First-principles data

DFT-PBEsol run on Rb4HClBr2 [P2/m], uniaxial strain ε = -2% along [001] finished: volume = 35 Å³/atom
r²SCAN+rVV10 run on AlSiTe3 [C2/m], +1% biaxial strain in the (001) plane finished: volume = 30 Å³/atom
DFT-r2SCAN run on TiTaCo2Si2 (titanium tantalum cobalt silicide) [Amm2], (010) in-plane biaxial strain of -1.2% finished: volume = 13 Å³/atom
DFT (LDA) run on Mg-Sc-Cu compound MgScCu [I4mm] finished: volume = 18 Å³/atom
DFT-r2SCAN run on Sc-Mo compound ScMo5 [C2/m], pressurized to 12 GPa finished: volume = 15 Å³/atom
r²SCAN+D4 run on Te3SeO8 [Ama2] finished: volume = 16 Å³/atom; vs experiment: Te3SeO8 (P-1): volume 14.64 Å³/atom (diffraction)
MACE-MPA-0 (machine-learned potential) run on SrCu2SiSSe3 [P1] finished: volume = 23 Å³/atom
AM05 run on MgGa2GeN4 [I-4] finished: volume = 12 Å³/atom
MS1 run on Rb2HfIBr5 [I4mm] finished: volume = 38 Å³/atom
DFT-r2SCAN run on ZnS (zinc sulfide) [P6_3mc], (0001) in-plane biaxial strain of +2% finished: volume = 20 Å³/atom; vs experiment: unstrained ZnS (16-layer polytype, P63mc): volume 19.78 Å³/atom (diffraction)
TM run on Li3NbO4 [I4/mmm] finished: volume = 9 Å³/atom; vs experiment: Li3NbO4 (C2/m): volume 9.39 Å³/atom (20 K, diffraction)
PET-OMat-S (machine-learned potential) run on Hg2Be3S4Se [R3m] finished: volume = 19 Å³/atom
MACE-MPA-0 (machine-learned potential) run on YAsTe [P4/nmm] finished: volume = 26 Å³/atom
PET-MAD-S 1.6+D3(BJ) (machine-learned potential) run on AuCuGa2Se4 (gold copper gallium selenide) [I-42m] finished: volume = 23 Å³/atom
DFT-HSE06 run on Mo-Ru-Ag compound MoRuAg [I4mm] finished: volume = 16 Å³/atom
rev-vdW-DF2 run on SbSI [P3m1] finished: volume = 31 Å³/atom; vs experiment: SbSI (Pnma): volume 29.73 Å³/atom (diffraction)
PBEsol+U+D3(BJ)-ATM run on Zn6ZrO8 [Fm-3m] finished: volume = 11 Å³/atom
HISS run on Ta-In compound Ta3In [P4/mmm] finished: volume = 19 Å³/atom
DFT-r2SCAN run on Cd-Co compound Cd4Co [I4/m] finished: volume = 19 Å³/atom
rVV10 run on As5P3 [P3m1] finished: volume = 24 Å³/atom
r²SCAN+SOC run on Cd6Zn2SSe7 [P3m1], (0001) in-plane biaxial strain of +4.5% finished: volume = 28 Å³/atom
TM run on Li2GeF6 [P-31m] finished: volume = 10 Å³/atom; vs experiment: Li2GeF6 (P321): volume 10.48 Å³/atom (diffraction)
DFT-PBEsol run on Cs2Ag2TiSe4 (cesium silver titanium selenide) [C222] finished: volume = 29 Å³/atom
DFT-HSE06 run on CdHgSe2 (cadmium mercury selenide) [P-4m2], pressurized to 8 GPa finished: volume = 26 Å³/atom